Computed values

breithauptite (NiSb) by r²SCAN -> atomic volume 17.1 Å³ per atom; vs expt.: volume 17.28 Å³/atom (diffraction)
delafossite YCuO2 (R-3m, #166) by GGA-PBEsol -> atomic volume 15.1 Å³ per atom